At the r²SCAN+rVV10 level, Li3SrTa4O12 (space group No. 204) shows an atomic volume of 11 Å³/atom.
At the r²SCAN level, Ag2CdSnS4 (space group Pc) shows an atomic volume of 25 Å³/atom.
According to r²SCAN+U, Tl2CuAuO2 (space group F222) has an atomic volume of 20 Å³/atom.
At the r²SCAN level, CrZrV2O6 (space group No. 73) shows an atomic volume of 11 Å³/atom.
According to r²SCAN, KHg2NbMo2Te2Se4 (space group No. 8) has an atomic volume of 25 Å³/atom.
At the r²SCAN level, Mg3AlHfTi3N8 (space group R-3m) shows an atomic volume of 10 Å³/atom.
At the r²SCAN+U level, Sr2CoSbO6 (space group No. 2) shows an atomic volume of 12 Å³/atom.
At the r²SCAN level, ScZrNb3C3N2 (space group R3m) shows an atomic volume of 11 Å³/atom.
At the r²SCAN level, ScHSe (space group No. 187) shows an atomic volume of 14 Å³/atom.
At the r²SCAN+U level, Cu3ScIn2O6 (space group P63/mcm) shows an atomic volume of 13 Å³/atom.
At the r²SCAN level, Sr2Pb (space group No. 225) shows an atomic volume of 44 Å³/atom. Experimentally, Sr2Pb (Pnma) has a volume of 38.47 Å³/atom (diffraction).
According to r²SCAN, AlSiCN (space group No. 26) has an atomic volume of 10 Å³/atom.
At the r²SCAN level, YNbN2 (space group No. 166) shows an atomic volume of 12 Å³/atom.
At the r²SCAN level, 4H-InN shows an atomic volume of 16 Å³/atom.
At the r²SCAN level, PbBi2S4 (space group No. 166) shows an atomic volume of 27 Å³/atom. As measured, PbBi2S4 (Pnma) has a volume of 25.19 Å³/atom (diffraction).
According to r²SCAN, Li2ZnSeS (space group No. 156) has an atomic volume of 18 Å³/atom.